First-principles data

With r2SCAN and r2SCAN+rVV10, we obtain for C$_{10}$H$_{10}$BaO$_8$S$_2$ (C2/c, monoclinic) an electronic permittivity of 2.89, an ionic permittivity of 2.78, a refractive index of 1.70, a birefringence of 0.115, a reflectance below the gap of 0.067 and an electronic polarisability of 29.6 Å³ per formula unit.
Calculations on Ni1 O6 Sr2 Te1 (I4/m, tetragonal) with r2SCAN+U and HSE06 yield an electronic permittivity of 3.80, an ionic permittivity of 10.2, a refractive index of 1.95, a birefringence of 0.016, a reflectance below the gap of 0.104 and an electronic polarisability of 14.3 Å³ per formula unit.
With DFT (r2SCAN), we obtain for BaSm2PdO5 (P4/mbm) an electronic permittivity of 5.17, an ionic permittivity of 17.8, a refractive index of 2.27, a birefringence of 0.114, a reflectance below the gap of 0.151 and an electronic polarisability of 18.2 Å³ per formula unit.
Calculations on lutetium pyrogermanate (Lu$_2$Ge$_2$O$_7$) (C2/m, monoclinic) with DFT (r2SCAN) yield an electronic permittivity of 3.33, an ionic permittivity of 10.3, a refractive index of 1.82, a birefringence of 0.042, a reflectance below the gap of 0.085 and an electronic polarisability of 15.6 Å³ per formula unit.
Calculations on iron phosphate (FePO$_4$) (Pbca, orthorhombic) with r2SCAN+U and HSE06 yield an electronic permittivity of 2.69, an ionic permittivity of 2.53, a refractive index of 1.64, a birefringence of 0.048, a reflectance below the gap of 0.059 and an electronic polarisability of 8.20 Å³ per formula unit. Measurements on FePO4 (heterosite, Pnma) find a refractive index of 1.89 (at 589 nm, middle principal value, natural mineral, may contain Mn).
Calculations on monazite-type lanthanum chromate(V) with hybrid DFT (HSE06) yield an electronic permittivity of 4.24, a refractive index of 2.06, a birefringence of 0.136, a reflectance below the gap of 0.120 and an electronic polarisability of 10.2 Å³ per formula unit.
With r2SCAN and r2SCAN+rVV10, we obtain for C$_5$H$_4$MgN$_2$O$_5$ (P2$_1$, monoclinic) an electronic permittivity of 2.71, an ionic permittivity of 1.58, a refractive index of 1.64, a birefringence of 0.260, a reflectance below the gap of 0.059 and an electronic polarisability of 14.3 Å³ per formula unit.
Calculations on C$_2$H$_6$KN$_4$O$_4$P (Fdd2, orthorhombic) with r2SCAN and r2SCAN+rVV10 yield an electronic permittivity of 2.55, an ionic permittivity of 2.68, a refractive index of 1.60, a birefringence of 0.129, a reflectance below the gap of 0.053 and an electronic polarisability of 14.3 Å³ per formula unit.
With hybrid DFT (HSE06), we obtain for Sr(OH)2·H2O (Pmc21) an electronic permittivity of 2.53, a refractive index of 1.59, a birefringence of 0.044, a reflectance below the gap of 0.052 and an electronic polarisability of 5.91 Å³ per formula unit.
Calculations on P4 Pd1 Si3 (I$\bar{4}$2m, tetragonal) with DFT (r2SCAN) yield an electronic permittivity of 16.5, an ionic permittivity of 3.58, a refractive index of 4.06, a birefringence of 0.189, a reflectance below the gap of 0.366 and an electronic polarisability of 29.2 Å³ per formula unit.
With r2SCAN and HSE06, we obtain for Ca1 Cu1 F5 (C2/c, monoclinic) an electronic permittivity of 2.64, an ionic permittivity of 3.73, a refractive index of 1.63, a birefringence of 0.064, a reflectance below the gap of 0.057 and an electronic polarisability of 8.13 Å³ per formula unit.
Calculations on α-cristobalite germanium dioxide (P4$_1$2$_1$2, tetragonal) with hybrid DFT (HSE06) yield an electronic permittivity of 2.67, a refractive index of 1.64, a birefringence of 0.002, a reflectance below the gap of 0.058 and an electronic polarisability of 3.77 Å³ per formula unit. As measured, GeO2 (P42/mnm) has an electronic permittivity of 4.4 (along c). As measured, GeO2 (hexagonal, P3121) has a size of the birefringence of 0.04. As measured, GeO2 (phase not stated) has a refractive index of 2.016 (at 589 nm, 6-coordinate polymorph).
Calculations on Cs2 F6 V1 (Cmcm, orthorhombic) with r2SCAN+U and HSE06 yield an electronic permittivity of 2.33, an ionic permittivity of 4.62, a refractive index of 1.53, a birefringence of 0.019, a reflectance below the gap of 0.043 and an electronic polarisability of 12.1 Å³ per formula unit.
With hybrid DFT (HSE06), we obtain for Ag2Cu(NO3)4 (P-1) an electronic permittivity of 2.80, a refractive index of 1.67, a birefringence of 0.066, a reflectance below the gap of 0.063 and an electronic polarisability of 21.3 Å³ per formula unit.
Calculations on Ca1 F6 Ge2 (C2/c, monoclinic) with DFT (r2SCAN) yield an electronic permittivity of 2.18, an ionic permittivity of 3.08, a refractive index of 1.48, a birefringence of 0.071, a reflectance below the gap of 0.037 and an electronic polarisability of 12.1 Å³ per formula unit.
With r2SCAN+U and HSE06, we obtain for Bi1 Co1 O5 Sn1 (C2/c, monoclinic) (remark: has imaginary modes) an electronic permittivity of 5.26, a refractive index of 2.29, a birefringence of 0.205, a reflectance below the gap of 0.154, an electronic polarisability of 15.0 Å³ per formula unit and a highest polar longitudinal frequency of 736 cm-1.